DFT results

PBEsol predicts that TiCu (space group No. 51) has a K_0 of 141 GPa.
EAM (force field) predicts that AgCuAl2 (space group No. 123) (remark: doubtful: it relaxed to a cell whose proportions differ from the given one's by over 8%) has a volume of 15.7 Å³ per atom.
LDA gives wurtzite InAs (space group P63mc) a volume of 27.3 Å³ per atom. Experimentally, InAs (F-43m) has a volume of 27.79 Å³/atom (diffraction).
PET-OMAD-S (machine-learned potential) predicts that Al4Sb3As (space group P-43m) has a K_0 of 54 GPa.
PBEsol gives TaWMoAs3 (space group No. 156) (using the TaWMoP3 cell parameters) an average nearest-neighbor distance of 2.458 Å and a mean bond length between the As site and its 6 nearest neighbours of 2.467 Å.
PBEsol predicts that SbBN2 (space group No. 115) (using the AlBN2 cell parameters) has an electronic DOS in a window of about ±0.2 eV centered on the Fermi energy of 0.371 states/eV per atom and a ⟨v_F⟩ of 4.020 10⁵ m/s.
PBEsol predicts that Zn2SeTe (space group No. 115) has a theoretical electronic band gap of 0.91 eV. In the lab, ZnSe0.5Te0.5 (alloy, F-43m) shows a band gap of 2.3 eV.
PBEsol predicts that SrMg2Sb2 (space group C2/m) has an isotropic shear modulus μ (Hill approximation) of 26.97 GPa, a Hill-averaged Young's modulus of 66.29 GPa, an ω_max(Γ) of the simulation cell of 273.0 cm⁻¹, a Voigt-Reuss-Hill Poisson ratio ν_VRH of 0.229, a polycrystalline longitudinal sound velocity of 4.252 km s⁻¹ and a speed of sound (shear waves, polycrystal) of 2.520 km s⁻¹.
PBEsol gives LaRh3B (space group Pm-3m) a Voigt-Reuss-Hill Poisson ratio ν_VRH of 0.329, a polycrystalline longitudinal sound velocity of 5.287 km s⁻¹, a speed of sound (shear waves, polycrystal) of 2.668 km s⁻¹ and a Debye temperature from elastic constants of 360.6 K.
PBEsol predicts that NbCu (space group P63/mmc) (remark: without LO-TO splitting) has a highest phonon wavenumber at q = 0 (without LO–TO splitting) of 338 cm⁻¹.
PBE gives TiVC (space group R3m) (remark: doubtful: it includes the strain energy of another functional's geometry) an E_f of -0.55 eV atom⁻¹.
PET-OMAD-S (machine-learned potential) gives antifluorite magnesium silicide a volume of 21.1 Å³ per atom. In the lab, Mg2Si (Fm-3m) shows a volume of 21.34 Å³/atom (diffraction).
PBEsol gives LaInGe (space group No. 194) a ρ of 7.147 g/cc, an average nearest-neighbor distance of 2.874 Å, an a-axis lattice constant of 4.545 Å, a length of lattice vector c of 8.479 Å and a mean bond length between the In site and its 3 nearest neighbours of 2.624 Å.
LDA predicts that YScIn2N4 (space group No. 119) (remark: doubtful: it includes the strain energy of another functional's geometry) has an E_f of -1.09 eV atom⁻¹.
LDA predicts that B2 RuGa (space group Pm-3m) (at 6 GPa) has a volume of 12.8 Å³ per atom. Measurements on RuGa (Pm-3m) at ambient pressure find a volume of 13.64 Å³/atom (diffraction).
LAK gives InGaN2 (space group P-4m2) a theoretical electronic band gap of 1.00 eV. Experiment gives In0.5Ga0.5N (alloy, wurtzite, P63mc) a band gap of 1.75 eV (film, 295 K, optical absorption).